RuAl2 in I4/mmm by r²SCAN => cell length a 3.123 Å, lattice parameter c 8.434 Å
La3Pt2Ge4 in C2/m, No. 12 by MS2 => electronic DOS in a window of about ±0.4 eV centered on the Fermi energy 0.523 states/eV per atom
NiAs-type AlP(10-10) in P63/mmc, No. 194, 9.3 Å film by r²SCAN => mean nearest-neighbour distance 2.479 Å, slab thickness d between the centres of the outermost atoms 8.402 Å, shortest interatomic contact 2.456 Å
Bi2Pd(110) in Fm-3m, No. 225, 9.5 Å film by LDA (remark: doubtful: it includes the strain energy of another functional's geometry) => specific surface energy 0.82 J m-2
Mg2Zn6S5Se3 in P3m1, No. 156, Ga_{Zn} (site 3 of 6), 1 in 18 by HSE06 => calculated maximum bandgap in the neighbourhood of the Fermi energy 1.798 eV, calculated ε(lowest unoccupied) − ε(highest occupied) 0.000 eV
Pb2SnS3(110) in Pmmn, No. 59, 11.7 Å film by TASK => electron affinity (EA) 2.54 eV
PdAuIn2 in P-3m1, No. 164 by BEEF-vdW (remark: doubtful: it includes the strain energy of another functional's geometry) => ΔEf -0.28 eV atom⁻¹
Sc2AlSe in R-3m, No. 166 by OFR2 => calculated band-gap energy 0.00 eV
Ta3NbW4 in Pmmm by r²SCAN => cell length a 3.227 Å, unit-cell parameter b 4.558 Å, lattice parameter c 9.130 Å
Ba2LaRuO6 in P-1, No. 2 by AM05 (remark: not the ground state) => highest spin magnetic moment among all atomic sites 1.947 μ_B; vs lab value: ordered moment = 1.96 μB (powder, for Ru, neutron diffraction)
MgPb4Se5 in C2/m, (100) surface, 6.1 Å film by PBEsol => calculated band-gap energy 1.00 eV
UNi2Sn in Fm-3m, (110) surface, 4.5 Å film by PBEsol => E_vac − EF 3.59 eV